First-principles data

Compound & Symmetry & System & Functional & Remark & Result & lab value \\
\hline
Pd$_{3}$Ni$_{3}$GeSi$_{2}$ & Pm & - & WC & - & near-Fermi-level density of states (DOS, window half-width ≈ 0.2 eV) 0.246 states/eV per atom & - \\
Ge$_{2}$Au$_{2}$Te$_{5}$ & P-3m1 & - & GGA-PBE & doubtful: it includes the strain energy of another functional's geometry & E$_{f}$ -0.04 eV/atom & - \\
NiCd & P-6m2 & - & GGA-PBEsol & - & total DOS at the Fermi energy 0.771 states/eV per atom & - \\
Li$_{6}$O$_{2}$ClBr & P4/mmm & - & HSE06@PBE & - & theoretical band gap 6.17 eV & - \\
MnFePd3Ni3 & P2/m & - & GGA-PBEsol & - & a-axis length 5.187 Å; cell parameter along the b axis 3.707 Å; c lattice constant 5.205 Å; mass density 10.05 g/cm^3; average distance from each atom to its closest neighbor 2.556 Å; β (conventional cell) 90.49 ° & - \\
ordered Ge$_{0.25}$Si$_{0.75}$ & Pmn2$_{1}$ & +1.5% biaxial strain in the (001) plane, other dimensions held & GFN1-xTB (tight binding) & doubtful & m$_{e}$* 0.34 mₑ & - \\
SrCuOS & Pmmm & - & GGA-PBE & - & mean Fermi velocity ⟨v$_{F}$⟩ 5.112 10⁵ m/s & - \\
tin lead germanide SnPbGe$_{2}$ & R3m & - & PET-OMat-S (machine-learned potential) & - & incompressibility 40 GPa & - \\
B2 CoAl & - & - & GGA-PBE & - & elastic stiffness constant C$_{44}$ 140.7 GPa; Poisson's ratio (Hill) 0.247; longitudinal sound velocity v$_{l}$ (polycrystalline) 7.273 km/s; polycrystalline shear wave velocity 4.218 km/s; Debye temperature from elastic constants 615.8 K & Debye temperature = 630 K (calorimetric, adiabatic low-temperature calorimetry) \\
NiPt$_{2}$P$_{2}$O$_{10}$ & P2$_{1}$/c & - & r²SCAN & - & magnetic moment per atom 0.00 Bohr magnetons per atom & - \\
Ga5Al3S8 & P3m1 & - & PET-OMat-S+D3(BJ) (machine-learned potential) & - & wavenumber of the lowest-lying optical phonon at the Brillouin zone centre (negative if imaginary) 17.52 cm-1 & - \\
beta-GaS & - & +3% biaxial strain in the (0001) plane, other dimensions held & PBE+D3(BJ) & without LO-TO splitting & top zone-centre optical mode 337 cm-1 & unstrained GaS (β, P63/mmc): highest zone-centre phonon = 360.6 cm⁻¹ (single crystal, 298 K, A1g, highest Raman-active mode, Raman scattering) \\
CdZn5S5Se & P3m1 & -1% biaxial strain in the (11-20) plane & GGA-PBE & - & mean atomic volume 21.4 Å3/atom & - \\
In3GaTeSe3 & P3m1 & -1% uniaxial strain along [11-20] & MACE-MPA-0+D3(BJ) (machine-learned potential) & - & mean atomic volume 29.8 Å3/atom & - \\
InGaAlP3 & Cm & - & GGA-PBEsol & doubtful & m$_{e}$* 0.35 mₑ & - \\
NbTi3O8 & C222 & - & DFT-LDA & doubtful & near-Fermi-level density of states (DOS, window half-width ≈ 0.4 eV) 0.358 states/eV per atom & - \\
niobium molybdenum chromium nitride NbMo$_{2}$CrN$_{4}$ & P2/m & +2.25% uniaxial strain along [100] & SCAN & - & near-Fermi-level density of states (DOS, window half-width ≈ 0.2 eV) 0.520 states/eV per atom; maximum local spin moment 0.000 Bohr magnetons & - \\
CsGeI$_{3}$ & P4/mbm & - & GGA-PBE & - & m$_{e}$* 0.12 mₑ & - \\
β-Si$_{3}$N$_{4}$ & - & +1% uniaxial strain along [0001] & GGA-PBEsol & - & static dielectric constant 8.2 & unstrained Si3N4 (P63/m): static permittivity = 7.9 (ceramic, hot-pressed, at 10 GHz) \\
TiO$_{2}$-II & - & - & GGA-PBE & - & a-axis length 4.583 Å; cell parameter along the b axis 5.575 Å; c lattice constant 4.931 Å; mass density 4.211 g/cm^3; average distance from each atom to its closest neighbor 1.880 Å & a = 4.531, b = 5.501, c = 4.906 Å (powder, on the paper's own axes), density = 4350 kg/m³ (α-PbO2 type, orthorhombic, theoretical (X-ray) density) \\
B2 LuAu & Pm-3m & +1% biaxial strain in the (001) plane & GGA-PBEsol & - & mean atomic volume 21.1 Å3/atom & unstrained LuAu (Pm-3m): volume = 21.35 Å³/atom (diffraction) \\
HfGeSi$_{2}$O$_{8}$ & Pm & +1.5% biaxial strain in the (010) plane & GGA-PBEsol & - & a-axis length 4.451 Å; cell parameter along the b axis 2.845 Å; c lattice constant 9.059 Å; mass density 6.302 g/cm^3; average distance from each atom to its closest neighbor 1.856 Å; shortest Hf–neighbor distance in the first coordination shell 2.004 Å & - \\
TiSiO$_{4}$ & Cmmm & -2% biaxial strain in the (001) plane & HSE & - & theoretical min. direct gap 2.639 eV & - \\
intermetallic CoNi & P2/m & - & r²SCAN & - & near-Fermi-level density of states (DOS, window half-width ≈ 0.2 eV) 0.942 states/eV per atom; spin polarization near the Fermi level -72.00 %; maximum local spin moment 1.896 Bohr magnetons & CoNi (alloy, Fm-3m): ordered moment = 1.8 μB (for Co, neutron diffuse scattering) \\
hafnium carbide HfC & R3m & - & optB86b-vdW & - & theoretical band gap 0.64 eV & - \\
tungsten molybdenum selenide W$_{2}$MoSe$_{9}$ & Cmmm & - & GGA-PBE & - & near-Fermi-level density of states (DOS, window half-width ≈ 0.4 eV) 0.780 states/eV per atom & - \\
β-Zn$_{2}$V$_{2}$O$_{7}$ & C2/m & -1.2% uniaxial strain along [100] & GGA-PBEsol & - & m$_{e}$* 1.35 mₑ & - \\
BiSbTe$_{3}$ & R3m & - & PBE+D3(BJ) & - & mean atomic volume 32.5 Å3/atom & - \\
ordered Na$_{0.25}$Li$_{1.75}$O & P-43m & - & PBE+D2 & - & mean atomic volume 8.3 Å3/atom & - \\
Ni2GeNb & Pmmn & - & DFT-LDA & - & near-Fermi-level density of states (DOS, window half-width ≈ 0.2 eV) 0.915 states/eV per atom & - \\
titanium chromium aluminum carbide TiCrAlC & P3m1 & at 2 GPa & GGA-PBEsol & - & volume strain ε$_{V}$ -1.131 % & - \\
Pb3LaTa3O12 & R3m & - & AM05 & - & m$_{e}$* 0.64 mₑ & - \\